Simulation summary

## La2STeH2 [P-3m1]
PET-MAD-S 1.6+D3(BJ) (machine-learned potential) results
volume: 20.2 Å³/atom

## Mo2TiSi3Ge3 [C2], -1.2% uniaxial strain parallel to [010]
DFT (r2SCAN) results
volume: 14.3 Å³/atom

## AuSr2LiO4 [P4/mmm]
vdW-DF2 results
hole mass (harmonic mean over directions): 1.534 m_e
shear modulus (Hill average): 38.08 GPa
Young's modulus (Hill average): 99.29 GPa
elastic constant C11: 211.8 GPa
elastic constant C12: 43.82 GPa

## In3Cd2ZnMn [C2/m]
hybrid DFT (HSE06) results
spin polarisation near the Fermi level: -12.31 %
largest spin moment on one atom: 4.465 μB

## Zn3MgCa4Ge4 [Imm2], using the Ba4MgZn3Ge4 cell parameters
DFT (PBEsol) results
density of states within about 0.4 eV of the Fermi level: 0.326 states/eV per atom

## GaNi2La [P63/mmc]
SevenNet-l3i5 (machine-learned potential) results
remark: without LO-TO splitting
top optical phonon: 228 cm-1

## CoZrGe [Pnma], +2% [010] uniaxial strain, lateral dimensions fixed
DFT (PBEsol) results
density of states within about 0.4 eV of the Fermi level: 0.745 states/eV per atom
energy relative to the unstrained cell: 5.132 meV/atom
uniaxial stress, positive in tension: 5.179 GPa

## Li2Au [Immm]
DFT (r2SCAN) results
energy of formation: -0.48 eV/atom

## YGa2AlN4 [C2/m]
PET-OMat-S (machine-learned potential) results
lowest optical phonon at the zone centre (negative if imaginary): 40.31 cm⁻¹

## CuScOS [R-3m]
SevenNet-0 (machine-learned potential) results
shear modulus (Hill average): 43.67 GPa
Young's modulus (Hill average): 115.4 GPa
elastic constant C11: 164.6 GPa
elastic constant C12: 94.32 GPa
elastic constant C13: 73.67 GPa
elastic constant C33: 161.9 GPa

## Sn2TaS4Se2 [C2/m]
vdW-DF results
remark: doubtful: it includes the strain energy of another functional's geometry
energy of formation: -0.66 eV/atom

## C2H6N10S2 [P-1]
HSE06+BSE results
binding energy of the lowest direct exciton: 1.343 eV
energy of the lowest bright exciton: 2.174 eV

## 36H-carborundum, +1.5% uniaxial strain parallel to [0001]
PET-OMAD-S (machine-learned potential) results
energy relative to the unstrained cell: 3.650 meV/atom
uniaxial stress, positive in tension: 7.436 GPa

## RbKCdO2 [I4mm], -1.5% biaxial strain in the (001) plane
revTPSS results
volume: 23.1 Å³/atom

## Mo3S4Se2 [Cm], (001)-plane biaxial strain: +1.5%
PET-OMat-S+D3(BJ) (machine-learned potential) results
volume: 18.4 Å³/atom

## Sr2CaAsPO8 [R3m]
mBEEF results
remark: doubtful: it includes the strain energy of another functional's geometry
energy of formation: -2.87 eV/atom

## hexagonal close-packed argon
HSE06+D3 results
computed band gap: 10.20 eV
experiment: Ar (Fm-3m): band gap 14.16 eV (limit of the j=3/2 exciton series)

## Zn2PbHgTe4 [C2/m]
PET-OMAD-S (machine-learned potential) results
bulk modulus: 53 GPa

## C6H2F4O2 [P21/c]
r2SCAN+rVV10 results
remark: doubtful
hole mass (harmonic mean over directions): 7.724 m_e

## ScSb2 [P4/nmm]
DFT (PBEsol) results
elastic constant C33: 130.6 GPa
elastic constant C44: 13.61 GPa
highest zone-centre vibration of the computed cell: 219.1 cm⁻¹
Poisson's ratio (Hill average): 0.330
longitudinal speed of sound in a polycrystal: 4.069 km/s
transverse speed of sound in a polycrystal: 2.051 km/s

## ZnAg2Si2 [C2/m]
hybrid DFT (HSE06) results
computed band gap: 0.00 eV

## Zr2SiC [P63/mmc]
DFT (r2SCAN) results
volume: 16.2 Å³/atom

## AlInPAs [P3m1], -3% uniaxial strain parallel to [1-100]
DFT (PBEsol) results
volume: 23.7 Å³/atom

## C6H18N8O6S2 [P-1]
r2SCAN+D3(BJ) results
shear modulus (Hill average): 9.87 GPa
Young's modulus (Hill average): 25.93 GPa
Poisson's ratio (Hill average): 0.314